DFT results

Compound & Symmetry & Case & Theory & Remark & Result & experimental value \\
\hline
Na$_{2}$PtSe$_{2}$ & Cmc2$_{1}$ & +2.4% uniaxial strain along [010] & HSE06 & - & calculated smallest direct gap 2.459 eV; energy relative to the unstrained cell 1.157 meV/atom; uniaxial stress, positive in tension 0.660 GPa & - \\
Bi2WO6 & Aea2 & - & HSE06 & - & calculated smallest direct gap 3.297 eV & - \\
BaSrBiSbO$_{6}$ & Cm & - & RS-DDH & - & calculated smallest direct gap 4.440 eV & - \\
ordered Sr$_{0.5}$Ca$_{0.5}$O$_{2}$ & C2 & -3% biaxial strain in the (001) plane & r2SCAN & - & calculated smallest direct gap 3.956 eV & - \\
ZnSiN2 & I-42d & at 5 GPa & MVS & - & calculated smallest direct gap 4.042 eV & - \\
ZnHgSi$_{2}$O$_{6}$ & R3 & - & QSGW & - & calculated smallest direct gap 4.745 eV & - \\
Hg$_{3}$Zn$_{5}$S$_{5}$Se$_{3}$ & P3m1 & - & SCAN0 & - & calculated smallest direct gap 1.505 eV & - \\
strontium hexafluoroplumbate(IV) & R$\bar{3}$ & - & HSE06 & - & calculated smallest direct gap 6.115 eV & - \\
Mg2Zn6S5Se3 & P3m1 & - & HSE06 & - & calculated smallest direct gap 2.797 eV & - \\
LiZnP & P63mc & - & LDA (VWN) & - & calculated smallest direct gap 1.110 eV & - \\
In$_{2}$Al$_{2}$PAs$_{3}$ & P3m1 & +2.4% biaxial strain in the (10-10) plane & HSE06 & - & calculated smallest direct gap 1.105 eV; energy relative to the unstrained cell 12.12 meV/atom; mean in-plane stress, positive in tension 3.165 GPa & - \\
chalcopyrite zinc germanium diarsenide & I$\bar{4}$2d & -1% uniaxial strain along [100] & PBEsol+D3(BJ) & - & calculated smallest direct gap 0.382 eV & unstrained ZnGeAs2 (I-42d): band gap = 1.15 eV \\
BaMg2O3 & Immm & +1.6% biaxial strain in the (100) plane, other dimensions held & PBE0 & - & calculated smallest direct gap 5.497 eV & - \\
RbKPdBr$_{4}$ & Pmmm & - & HSE06 & - & calculated smallest direct gap 2.726 eV & - \\
alpha-dilithium oxide & - & +0.5% uniaxial strain along [001] & PBEsol & - & calculated smallest direct gap 5.293 eV & - \\
InGaAl3Sb5 & Imm2 & - & TM & - & calculated smallest direct gap 0.781 eV & - \\
SrAlSnH & P3m1 & - & r2SCAN+D3(BJ) & - & calculated smallest direct gap 1.488 eV & - \\
AlSiTe & R-3m & +3% shear strain between [1-100] and [0001] & r2SCANh & - & calculated smallest direct gap 2.047 eV & - \\
baddeleyite-type NbNO & P21/c & +1.5% biaxial strain in the (010) plane, other dimensions held & DSH & - & calculated smallest direct gap 3.201 eV & NbNO (P21/c): band gap = 2.1 eV (film) \\
Al$_{3}$B$_{2}$P$_{3}$As$_{2}$ & R3m & -1.5% biaxial strain in the (0001) plane & HSE06 & - & calculated smallest direct gap 1.411 eV; energy relative to the unstrained cell 5.385 meV/atom; mean in-plane stress, positive in tension -3.325 GPa & - \\
Fr$_{6}$Se$_{2}$IBr & P$\bar{6}$m2 & - & HSE06 & - & calculated smallest direct gap 2.138 eV & - \\
tetragonal PbTiO3 & P4mm & -1% uniaxial strain along [100] & HSE06 & - & calculated smallest direct gap 3.901 eV & - \\
Mg$_{2}$Cd$_{2}$ZnS$_{5}$ & Imm2 & - & HLE17 & - & calculated smallest direct gap 3.080 eV & - \\
cesium hexafluorobromate(V) & R$\bar{3}$m & +0.75% biaxial strain in the (11-20) plane & LDA & - & calculated smallest direct gap 3.624 eV & - \\
Li$_{4}$CaBi$_{2}$ & R$\bar{3}$m & - & HSE06 & - & calculated smallest direct gap 1.573 eV & - \\
zinc monoxide & R3m & - & PBE0 & - & calculated smallest direct gap 3.175 eV & ZnO (wurtzite, P63mc): band gap = 3.37 eV (bulk) \\
F & R-3m & - & r2SCAN+D3(BJ) & doubtful: two programs disagree under rVV10 & calculated smallest direct gap 3.511 eV & - \\
TlNaCu$_{2}$Se$_{2}$ & P$\bar{3}$m1 & - & B3PW91 & - & calculated smallest direct gap 1.434 eV & - \\
chalcostibite copper antimony disulphide & - & - & HSE06 & - & calculated smallest direct gap 1.615 eV & smallest direct gap = 1.6 eV (300 K, optical absorption) \\
TlGaSSe & C2/m & +3% uniaxial strain along [100] & r2SCAN+rVV10 & - & calculated smallest direct gap 0.969 eV & - \\
L21 TaFe$_{2}$Al & - & - & rSCAN & - & calculated smallest direct gap 0.714 eV & - \\
tetragonal strontium acetylide & I4/mmm & -1.5% biaxial strain in the (001) plane & HSE06 & - & calculated smallest direct gap 3.733 eV; energy relative to the unstrained cell 3.313 meV/atom; mean in-plane stress, positive in tension -1.853 GPa & - \\